| compound | symmetry | system | measured | theory | remark | result |
|---|---|---|---|---|---|---|
| Ag (elemental silver) | - | - | shear modulus 30.3 GPa (293 K, isotropic aggregate), Young's modulus 78 GPa, C11 124 GPa (single crystal, 300 K), C12 93.4 GPa (fcc, 298 K), C44 46 GPa (fcc, single crystal) | DFT (PBEsol) | - | Fermi velocity averaged over the Fermi surface 14.12 10⁵ m/s; modulus of rigidity (Hill average) 35.93 GPa; VRH Young's modulus 97.99 GPa; C11 145.2 GPa; C12 106.9 GPa; C44 54.70 GPa |
| CuZr | Cmcm | - | - | DFT (PBEsol) | doubtful | Fermi velocity averaged over the Fermi surface 2.435 10⁵ m/s |
| WP | P63mc | - | - | RPBE | doubtful | Fermi velocity averaged over the Fermi surface 4.416 10⁵ m/s |
| WC-type vanadium mononitride | - | - | - | DFT-LDA | - | Fermi velocity averaged over the Fermi surface 2.429 10⁵ m/s |
| AuAlO₂ | P3m1 | - | - | DFT-LDA | - | Fermi velocity averaged over the Fermi surface 1.341 10⁵ m/s |
| hcp Pt | P63/mmc | - | - | DFT (PBEsol) | - | Fermi velocity averaged over the Fermi surface 3.746 10⁵ m/s; structural energy difference ΔE relative to the fcc phase 68.60 meV per atom |
| rock-salt TiN | Fm-3m | - | - | WC | doubtful | Fermi velocity averaged over the Fermi surface 7.308 10⁵ m/s |
| LiRuZn₂ | Fm-3m | constrained to the ScRuZn₂ lattice | - | WC | - | Fermi velocity averaged over the Fermi surface 4.224 10⁵ m/s |
| TiWN2 | P-6m2 | +1% biaxial strain in the (0001) plane | - | PBEsol+SOC | - | Fermi velocity averaged over the Fermi surface 2.601 10⁵ m/s |
| NiSc | Pm-3m | - | - | r2SCAN meta-GGA | - | Fermi velocity averaged over the Fermi surface 6.517 10⁵ m/s |
| PdPb₂Zn | Pmm2 | - | - | r2SCAN meta-GGA | doubtful | Fermi velocity averaged over the Fermi surface 8.726 10⁵ m/s |
| Hf2SiGe | Pmmm | on the lattice of Ti2SiGe | - | r2SCAN meta-GGA | doubtful | Fermi velocity averaged over the Fermi surface 6.021 10⁵ m/s |
| ordered Ge₀.₇₅Sn₀.₂₅ | P-6m2 | - | - | DFT (PBE) | doubtful | Fermi velocity averaged over the Fermi surface 11.47 10⁵ m/s |
| L12 TiPd₃ | - | - | - | DFT (PBEsol) | - | Fermi velocity averaged over the Fermi surface 2.539 10⁵ m/s |
| B2 IrAl | Pm-3m | - | - | DFT (PBE) | - | Fermi velocity averaged over the Fermi surface 3.933 10⁵ m/s; direction-averaged ωp 4.357 eV; ⟨ρλ⟩ (orientational average) 23.19 10⁻¹⁶ Ω m² |
| B2 RhAl | Pm-3m | - | - | DFT (PBE) | - | Fermi velocity averaged over the Fermi surface 5.401 10⁵ m/s; modulus of rigidity (Hill average) 90.58 GPa; VRH Young's modulus 234.9 GPa; C11 285.4 GPa; C12 145.9 GPa; C44 107.9 GPa |
| CaCuOS | Pmmm | at 10 GPa | - | DFT (PBEsol) | - | Fermi velocity averaged over the Fermi surface 6.297 10⁵ m/s |
| rock-salt chromium mononitride | - | uniaxial strain ε = -3% along [111] | unstrained CrN (Fm-3m): ordered moment 2.4 μB (for Cr, in the orthorhombic phase below the Néel point, by neutron diffraction) | r2SCAN meta-GGA | not the ground state | Fermi velocity averaged over the Fermi surface 2.559 10⁵ m/s; spin polarization near EF 74.71 %; maximum site-projected spin moment 2.834 μB |
| TiFe | Pm-3m | - | - | DFT (PBEsol) | - | Fermi velocity averaged over the Fermi surface 4.231 10⁵ m/s |
| S (sulphur) | Pm-3m | - | - | AM05 | doubtful | Fermi velocity averaged over the Fermi surface 15.29 10⁵ m/s |
| ordered Zr₀.₅Ti₀.₅N | P-6m2 | +0.75% (0001) biaxial strain | - | DFT (PBEsol) | doubtful | Fermi velocity averaged over the Fermi surface 4.249 10⁵ m/s |
| CdSnSeTe | R3m | - | - | DFT (PBE) | - | Fermi velocity averaged over the Fermi surface 4.545 10⁵ m/s |
| PdSe | P63/mmc | - | - | SCAN | - | Fermi velocity averaged over the Fermi surface 4.547 10⁵ m/s |
| HfTaN₂ | P-6m2 | - | - | DFT (PBE) | doubtful | Fermi velocity averaged over the Fermi surface 4.820 10⁵ m/s |